- Mo4AuC2As (P-6m2), lattice fixed to that of Ta4AuC2As: DFT-r2SCAN mean nearest-neighbor separation 2.311 Å, average of the 3 shortest interatomic distances from the Mo site 2.161 Å
- LuGeNO2 (Imma), lattice fixed to that of LaGeNO2: DFT-PBEsol wavenumber of the lowest-lying optical phonon at the Brillouin zone centre (negative if imaginary) -175.0 cm⁻¹
- Al2GeSe (I-42d): DFT-r2SCAN (remark: without LO-TO splitting) highest phonon wavenumber at q = 0 (without LO–TO splitting) 395 cm⁻¹
- FePb2 (P4_2/mnm): DFT-PBEsol (remark: not the ground state) theoretical band gap 0.00 eV
- Sn2SiGeO8 (I-4m2): HISS volume per atom 10.7 Å³/atom
- Mg2NbZn3 (P4/mmm): DFT-PBEsol wavenumber of the lowest-lying optical phonon at the Brillouin zone centre (negative if imaginary) 84.86 cm⁻¹
- MgAg2SnSe4 (P-42m), lattice fixed to that of MgAg2SnS4: SevenNet-l3i5 (machine-learned potential) wavenumber of the lowest-lying optical phonon at the Brillouin zone centre (negative if imaginary) -41.21 cm⁻¹
- HfTiCN (Pmn2_1): DFT-PBEsol (remark: without LO-TO splitting) highest phonon wavenumber at q = 0 (without LO–TO splitting) 688 cm⁻¹
- InGa3AlN5 (R3m): DFT-PBEsol wavenumber of the lowest-lying optical phonon at the Brillouin zone centre (negative if imaginary) 66.96 cm⁻¹
- rock-salt indium monotelluride, uniaxial strain ∥ [111]: -2%: CHGNet 0.3.0 (machine-learned potential) volume per atom 31.1 Å³/atom; vs expt.: unstrained InTe (Fm-3m): volume 29.22 Å³/atom (diffraction)
- NbMoSi4C6 (P3m1): BLYP total magnetic moment per atom 0.00 μB/atom
- SrAsH (R3m): DFT-PBEsol electron effective mass 0.34 m0